Simulation summary

Ge4MoNi2Si4W (space group No. 21)
functional: LAK
remark: doubtful: it includes the strain energy of another functional's geometry
E_form: 0.31 eV atom⁻¹

Mg4Bi (space group P-3m1)
functional: HSE06
E_form: 0.00 eV atom⁻¹

BaCaOSe (space group No. 186), cell parameters taken from BaCaOS
functional: r2SCAN
mean distance to the closest neighbouring atom: 2.402 Å
mean Se-site bond distance (CN = 3): 2.767 Å

FeOSc3 (space group No. 221), biaxially strained by -0.5% in the (111) plane
functional: PET-OMat-S (machine-learned potential)
elastic strain energy: 0.571 meV/atom
average in-plane stress (tensile positive): -1.077 GPa

Heusler Co2MnSi, biaxially strained by +4.5% in the (110) plane
functional: BLYP
near-Fermi-level density of states (DOS, window half-width ≈ 0.2 eV): 0.340 states/eV per atom
avg. Fermi velocity vF: 4.872 10⁵ m/s
spin polarization ratio near the Fermi energy: 93.79 %
maximum site-projected spin moment: 3.069 μB
elastic strain energy: 41.19 meV/atom
average in-plane stress (tensile positive): 11.40 GPa
experimental value: unstrained Co2MnSi (L21, Fm-3m): ordered moment = 3.6 μB (for Mn)

Hg5SSeTe3 (space group No. 160)
functional: Stillinger-Weber (force field)
minimum optical phonon frequency ω_min at the Γ point (imaginary modes negative): 22.75 cm-1

NbW2Mo9 (space group Immm)
functional: optB88-vdW
near-Fermi-level density of states (DOS, window half-width ≈ 0.4 eV): 0.606 states/eV per atom

C2Ge7Sn (space group No. 119), biaxially strained by +2% in the (100) plane
functional: PBEsol
remark: without LO-TO splitting
highest phonon wavenumber at q = 0 (without LO–TO splitting): 480 cm-1

inverse spinel cadmium stannate (space group No. 74)
functional: PET-OMat-S (machine-learned potential)
cell volume per atom: 14.7 A^3/atom
experimental value: Cd2SnO4 (Pbam): volume = 12.51 Å³/atom (diffraction)

Hf2LiTi (space group No. 123)
functional: HSE06
E_form: 0.18 eV atom⁻¹

HP-clinoenstatite magnesium metasilicate, biaxially strained by -0.75% in the (001) plane
functional: HSE06
unit cell dimension a: 9.356 Å
cell parameter along the b axis: 8.787 Å
c lattice constant: 5.011 Å
density ρ: 3.316 g/cc
mean distance to the closest neighbouring atom: 1.695 Å
minimum first-shell distance around O: 1.585 Å
experimental value: unstrained MgSiO3 (enstatite, Pbca): density = 3.2 g/cm³ (298 K)

TaNb3Mo4 (space group Pmmm)
functional: PET-OMat-S (machine-learned potential)
remark: without LO-TO splitting
highest phonon wavenumber at q = 0 (without LO–TO splitting): 247 cm-1

NbAu (space group Cmme)
functional: PBEsol
cell volume per atom: 17.2 A^3/atom

As4In5Sb (space group No. 160), ε_[11-20] = -0.75%, uniaxial
functional: PBEsol
cell volume per atom: 29.4 A^3/atom

Ag3AuLa (space group No. 44)
functional: r2SCAN
cell volume per atom: 21.8 A^3/atom

GeHfO7SiSn (space group No. 1), ε_[001] = -3.6%, uniaxial
functional: AK13
calculated minimum direct band gap: 4.064 eV

Cl4CsK3 (space group No. 65)
functional: HSE06
calculated minimum direct band gap: 6.181 eV

Al3Ni2 (space group Immm)
functional: PET-MAD-S 1.6 (machine-learned potential)
minimum optical phonon frequency ω_min at the Γ point (imaginary modes negative): 98.11 cm-1

Au3InPd2 (space group No. 187)
functional: PET-OMat-S (machine-learned potential)
second-order elastic constant C44: 37.16 GPa
Poisson's ratio from the Hill-averaged bulk and shear moduli: 0.412
polycrystalline longitudinal sound velocity: 3.246 km/s
shear sound speed (polycrystalline): 1.256 km/s
elastic Debye temperature θD: 162.4 K

lutetium tantalate (space group No. 88)
functional: SevenNet-0+D3(BJ) (machine-learned potential)
remark: without LO-TO splitting
highest phonon wavenumber at q = 0 (without LO–TO splitting): 792 cm-1

In2MnV (space group No. 216)
functional: LDA
remark: doubtful
E_form: 0.43 eV atom⁻¹

GeO8Si2Ti (space group No. 71)
functional: PBEsol
E_form: -2.54 eV atom⁻¹

BaNiZn (space group No. 187)
functional: PBEsol
cell volume per atom: 23.6 A^3/atom

Bi2In2Si (space group No. 12)
functional: LDA
remark: doubtful
near-Fermi-level density of states (DOS, window half-width ≈ 0.2 eV): 0.511 states/eV per atom

CaCd7O8 (space group No. 156)
functional: GW (G0W0 from HSE06)
calculated band gap: 1.67 eV

TiSn3S3Se5 (space group P3m1)
functional: rVV10
remark: without LO-TO splitting
highest phonon wavenumber at q = 0 (without LO–TO splitting): 305 cm-1

Rh2TaZn (space group No. 139)
functional: PBEsol
bulk modulus: 242 GPa

BiCsLi4RbSb (space group No. 25), under 8 GPa pressure
functional: evGW@r2SCAN
calculated minimum direct band gap: 2.214 eV

B2GaInN4 (space group No. 121), biaxially strained by -0.8% in the (110) plane
functional: r2SCAN
εzz (z normal to the (110) plane): 0.445 %

In5Ga2P5As2 (space group R3m)
functional: r2SCAN
calculated band gap: 0.53 eV

In2LiNaO4 (space group No. 82)
functional: r2SCAN
density ρ: 4.689 g/cc
mean distance to the closest neighbouring atom: 2.077 Å
unit cell dimension a: 4.865 Å
mean separation ⟨d⟩ between sodium and its 4 closest neighbors: 2.247 Å
mean separation ⟨d⟩ between lithium and its 4 closest neighbors: 2.047 Å

AlN (space group Fm-3m)
functional: GW (G0W0 from LDA)
calculated band gap: 6.11 eV
experimental value: AlN (hexagonal, P63mc): band gap = 6.3 eV